Crystal, Space group, Functional, Mean atomic volume [Å³ per atom], measured
Ni₂Zr₃Si₄, "C2/m, monoclinic", DFT (r2SCAN), 15, -
BiSnPt₂, "P-6m2, hexagonal", SevenNet-l3i5 (machine-learned potential), 22, -
ZnPtSr₂, "P2₁/m, monoclinic", MACE-MPA-0 (machine-learned potential), 29, -
ZnBaO₂, "Pnma, orthorhombic", hybrid DFT (HSE06), 16, ZnBaO2 (P3121): volume = 17.00 Å³/atom (diffraction)